Simulation summary

1. FePt3Ni8 (P2/m), +1.5% biaxial strain in the (100) plane: EAM (force field) atomic volume 11.6 Å³ per atom
2. AlHg2CuSe4 (Cm), uniaxial strain ε = -1% along [001]: DFT (r2SCAN) atomic volume 25.3 Å³ per atom
3. Pb2CsF5 (I4/mmm): r2SCAN+rVV10 atomic volume 18.6 Å³ per atom
4. BaAl2ZrO6 (P21/c), at 10 GPa: DFT (r2SCAN) atomic volume 12.7 Å³ per atom
5. FeY2C (Immm), ferromagnetic: DFT (r2SCAN) (remark: doubtful) atomic volume 21.2 Å³ per atom
6. TiZrHf4S2Se10 (P1), +1% isotropic strain within the (001) plane: rev-vdW-DF2 atomic volume 24.3 Å³ per atom
7. YKCs2Br6 (Fm-3m), +1.2% isotropic strain within the (001) plane: hybrid DFT (HSE06) atomic volume 42.6 Å³ per atom
8. ZnMg5Ca8 (Cmmm), 1 GPa: DFT (PBEsol) atomic volume 29.9 Å³ per atom
9. Sn2Nb6As (P-62m): DFT (r2SCAN) atomic volume 18.6 Å³ per atom
10. Ga4B2N4AsP (Cm): r2SCAN+D3(BJ)-ATM atomic volume 11.8 Å³ per atom
11. rhombohedral WS2, uniaxial strain ε = +1.5% along [1-100]: rev-vdW-DF2 atomic volume 18.1 Å³ per atom; vs experiment: unstrained WS2 (R3m): volume = 17.74 Å³/atom (diffraction)
12. Mn2Ni3Au3 (Pmmm): SOGGA11 atomic volume 14.6 Å³ per atom
13. CS2 (P42/mnm): PET-MAD-S 1.6+D3(BJ) (machine-learned potential) (remark: doubtful: it relaxed to a cell whose proportions differ from the given one's by over 8%) atomic volume 26.5 Å³ per atom
14. Ba4O3 (R-3m), 2 GPa: DFT (PBEsol) atomic volume 24.1 Å³ per atom
15. Ir2TaMg (Fm-3m): DFT-LDA atomic volume 14.9 Å³ per atom
16. BeRbP (P63/mmc): PBEsol+D3 atomic volume 21.5 Å³ per atom